Q: What does HSE06+D3(BJ) give for ordered Cd0.5Zn0.5GeO3 (space group R3, No. 146)?
A: The calculated band gap Eg is 3.40 eV.

Q: What does GFN1-xTB (tight binding) give for wurtzite BeSe (space group P6_3mc, No. 186)?
A: The V/N is 17.0 Å³ per atom.

Q: What does LDA give for La2MoSbSe2 (space group P-4m2) (at 2 GPa)?
A: The V/N is 24.5 Å³ per atom.

Q: What does MACE-MPA-0+D3(BJ) (machine-learned potential) give for cinnabar-type HgO (+0.75% uniaxial strain parallel to [1-100])?
A: The strain-induced change in total energy is 0.140 meV/atom and the stress along the uniaxial loading direction (positive for tension) is 0.354 GPa.

Task: estimate the PET-OMat-S (machine-learned potential) result for Mg2Si (space group Fm-3m, No. 225).
Answer: V/N 21.5 Å³ per atom
In experiments on it, the volume is 21.22 Å³/atom (diffraction).

Task: estimate the r²SCAN+D4 result for Sb2S3 (space group R-3m, No. 166) ((0001) biaxial strain, ε = +0.75%).
Answer: V/N 24.6 Å³ per atom
In experiments on unstrained Sb2S3 (Pnma), the volume is 24.36 Å³/atom (diffraction).

Task: estimate the PET-OMat-S (machine-learned potential) result for YSc2N3 (space group Cmcm) (remark: without LO-TO splitting).
Answer: ω_max(Γ) 597 cm-1

Q: What does PBE give for K2LiBiCl6 (space group P4/mmm)?
A: The me* is 0.23 m₀.

Q: What does PBE+D3(BJ) give for Li2Be2CS (space group P4mm, No. 99)?
A: The harmonic average of the effective mass of holes over crystal directions is 0.779 m₀, the modulus of rigidity (Hill average) is 63.46 GPa, the Hill Young's modulus EH is 154.4 GPa, the elastic stiffness coefficient c11 is 250.1 GPa and the elastic stiffness coefficient c12 is 12.92 GPa.

Task: estimate the PBE result for a 2D sheet of NbWZrS6 (in the unit cell of NbWReS6).
Answer: average distance from each atom to its closest neighbor 2.440 Å, height difference Δz between the highest and lowest atoms 3.292 Å and average of the 6 shortest interatomic distances from the Zr site 2.517 Å

Task: estimate the r²SCAN+D3(BJ) result for Se (space group Pmma).
Answer: bulk modulus 37 GPa
In the lab, Se (phase not stated) shows a bulk modulus of 9.1 GPa (measurement temperature between 1 and 300 K).

Q: What does PBE+U give for Mg2VGaO5 (space group Cc, No. 9)?
A: The magnetization M is 0.22 Bohr magnetons per atom.

Task: estimate the LDA result for MoAsI (space group P-6m2, No. 187) (remark: doubtful: it includes the strain energy of another functional's geometry).
Answer: formation energy 0.02 eV/atom

Q: What does LAK give for CeCdCuO4 (space group I4mm, No. 107)?
A: The DOS within ~0.2 eV of EF is 0.107 states/eV per atom.

Q: What does PBE give for ordered Cd0.25Mg0.25Zn0.5Te (space group Pmm2, No. 25) (+3% uniaxial strain parallel to [010])?
A: The lattice parameter a is 4.492 Å, the b-axis length is 9.244 Å, the length of lattice vector c is 6.307 Å, the mass density is 4.932 g/cm^3, the average distance from each atom to its closest neighbor is 2.737 Å and the shortest Cd nearest-neighbour distance is 2.847 Å.

Task: estimate the PET-MAD-S 1.6+D3(BJ) (machine-learned potential) result for wurtzite GaN (space group P63mc) (-0.5% biaxial strain in the (0001) plane).
Answer: V/N 11.2 Å³ per atom
Experiment gives unstrained GaN (P63mc) a volume of 11.52 Å³/atom (diffraction).

Q: What does MACE-MPA-0 (machine-learned potential) give for ordered PbS0.2Te0.8 (space group C2/m, No. 12)?
A: The bulk modulus is 39 GPa.

Task: estimate the PBE result for ordered CdS0.75Te0.25 (space group Amm2, No. 38) ((010)-plane biaxial strain: +3%, cell clamped out of plane) (remark: doubtful).
Answer: strain-induced change in total energy 14.54 meV/atom

Task: estimate the PBE result for ordered Cd0.625Zn0.375Se (space group Cm, No. 8).
Answer: average of the 4 shortest interatomic distances from the Se site 2.612 Å

Q: What does LDA give for ordered GeS0.25Se0.75 (space group Pm, No. 6)?
A: The calculated band gap Eg is 0.73 eV.
Experimentally, GeS0.25Se0.75 (alloy, Pnma) has a band gap of 1.27 eV (nanostructure, diffuse reflectance).

Task: estimate the revPBE result for double perovskite Ba2YNbO6.
Answer: V/N 15.9 Å³ per atom
In the lab, Ba2YNbO6 (Fm-3m) shows a volume of 14.99 Å³/atom (diffraction).

Q: What does bond-order (force field) give for CdZnTe2 (space group P3m1) (-1.5% uniaxial strain along [11-20]) (remark: without LO-TO splitting)?
A: The ω_max(Γ) is 227 cm-1.

Q: What does optB88-vdW give for PbSiGe2 (space group P3m1, No. 156)?
A: The DOS within ~0.2 eV of EF is 0.182 states/eV per atom.

Q: What does r²SCAN+D3(BJ) give for Ag2ZnSiSe4 (space group C2, No. 5) (C2 atomic arrangement) (remark: doubtful: it includes the strain energy of another functional's geometry)?
A: The formation energy is -0.34 eV/atom.